Calculations on AuY2P3 [#187] with PBEsol yield an average volume per atom of 20.5 Å^3/atom.

Calculations on ordered Hf0.5Ti0.5O2 [#115] with revPBE yield an average volume per atom of 11.0 Å^3/atom.

Calculations on SrCuSb [P63/mmc] (+1% biaxial strain in the (0001) plane) with vdW-DF2 yield an average volume per atom of 29.3 Å^3/atom.

With AM05, we obtain for rock-salt indium nitride [#225] an average volume per atom of 12.5 Å^3/atom. As measured, InN (P63mc) has a volume of 15.39 Å³/atom (diffraction).